NaCaMn2(HPO4)2(PO4) (C2/c): calculated and measured properties

Volume. Calculations give 11.27 Å³/atom with r2SCAN+U. Experiment gives 11.26 Å³/atom (diffraction).